1. Ta$_{2}$W$_{3}$Ge$_{2}$Si$_{8}$ [Fmm2, orthorhombic], under biaxial strain of +3% in the (001) plane, other dimensions fixed: r²SCAN electronic DOS in a window of about ±0.4 eV centered on the Fermi energy 0.247 states/eV per atom, E$_{strain}$ 36.50 meV/atom, direction-averaged in-plane stress σ$_{ip}$ (positive for tension) 12.86 GPa
2. La$_{2}$TiFeO$_{6}$ [P4/mmm, tetragonal], at the lattice parameters of La$_{2}$TiScO$_{6}$: LDA net spin moment 0.20 μB per atom
3. KScZr$_{2}$O$_{6}$ [Amm2, orthorhombic]: GGA-PBEsol V/N 14.0 Å³/atom
4. Co3Cu3Sb2 [P4mm]: LDA electronic DOS in a window of about ±0.2 eV centered on the Fermi energy 0.840 states/eV per atom, largest local magnetic moment (spin contribution) 0.000 μ_B
5. ordered W$_{0.5}$Mo$_{0.5}$Te$_{2}$, freestanding sheet: r²SCAN electronic DOS in a window of about ±0.2 eV centered on the Fermi energy 0.122 states/eV per atom
6. GaAl$_{2}$PAs$_{2}$ [P3m1, trigonal], P = 1 GPa: GGA-PBEsol lattice parameter a 3.947 angstrom, c lattice constant 9.657 angstrom, mass per unit volume 3.881 g cm⁻³, mean NN distance 2.401 angstrom, smallest first-neighbour distance of gallium 2.427 angstrom, maximum distance from Ga to its first-shell neighbors 2.437 angstrom
7. VMoNiGa$_{2}$ [Cmce, orthorhombic]: GGA-PBE V/N 14.5 Å³/atom
8. cubic CsPbF$_{3}$ [Pm$\bar{3}$m, cubic]: GGA-PBEsol formation energy per atom -2.48 eV/atom
9. In2AlNAs2 [P3m1], at 4.5 GPa: GGA-PBE electronic DOS in a window of about ±0.2 eV centered on the Fermi energy 0.167 states/eV per atom
10. Cu$_{4}$Ag$_{2}$GaSn [Amm2, orthorhombic], +2% (010) biaxial strain: r²SCAN lattice parameter a 4.369 angstrom, length of lattice vector b 6.003 angstrom, c lattice constant 9.055 angstrom, mass per unit volume 9.206 g cm⁻³, mean NN distance 2.606 angstrom, smallest first-neighbour distance of silver 2.599 angstrom
11. PbSTe, freestanding sheet: r²SCAN electronic DOS in a window of about ±0.2 eV centered on the Fermi energy 0.834 states/eV per atom
12. ZnGeN$_{2}$ [Ima2, orthorhombic]: revPBE electronic DOS in a window of about ±0.2 eV centered on the Fermi energy 0.022 states/eV per atom
13. ordered Sn$_{0.5}$Si$_{0.5}$O$_{2}$ [Imm2, orthorhombic]: rigid-ion Morse (force field) bulk elastic modulus 84 GPa
14. CuHfN$_{2}$ [P3m1, trigonal], uniaxially strained by -3% along [0001]: LDA (remark: doubtful) uniaxial stress σ (positive in tension) -9.545 GPa
15. CuSe [Fm$\bar{3}$m, cubic]: GGA-PBEsol electronic DOS in a window of about ±0.2 eV centered on the Fermi energy 0.492 states/eV per atom, Fermi velocity averaged over the Fermi surface 8.578 10⁵ m/s
16. Ga4TeSe2S [Cm]: revPBE CBM effective mass 1.48 m₀
17. Ca2BiNbO6 [Amm2]: r²SCAN CBM effective mass 0.82 m₀
18. cubic perovskite KNbO$_{3}$: MACE-MPA-0 (machine-learned potential) formation energy per atom -2.59 eV/atom [experimental value: KNbO3 (orthorhombic perovskite, Amm2): formation enthalpy = -1336 kJ/mol (powder, 298 K, oxide melt solution calorimetry with thermochemical cycle)]
19. KAlSiO$_{4}$ [P31c, trigonal], -2% (0001) biaxial strain: GGA-PBEsol strain component in the direction normal to (0001) 0.663 %
20. hcp Fe, +1.5% (10$\bar{1}$0) biaxial strain: GGA-PBE (remark: doubtful) calculated band gap 0.00 eV [experimental value: unstrained Fe (Im-3m): band gap = 0 eV (a metal, no gap)]
21. TiSi [Cmmm]: GGA-PBE V/N 14.7 Å³/atom
22. PbAl$_{2}$HfO$_{6}$ [R32, rhombohedral]: MACE-MPA-0 (machine-learned potential) lowest optical phonon frequency at Γ (imaginary shown as negative) -219.8 cm^-1
23. Sn$_{2}$PbSi [Pmm2, orthorhombic], -0.75% (001) biaxial strain: MACE-MPA-0 (machine-learned potential) E$_{strain}$ 0.389 meV/atom, direction-averaged in-plane stress σ$_{ip}$ (positive for tension) -0.258 GPa
24. rock-salt TiN [Fm-3m], -0.75% uniaxial strain along [110]: GGA-PBE V/N 9.6 Å³/atom [experimental value: unstrained TiN (Fm-3m): volume = 9.49 Å³/atom (diffraction)]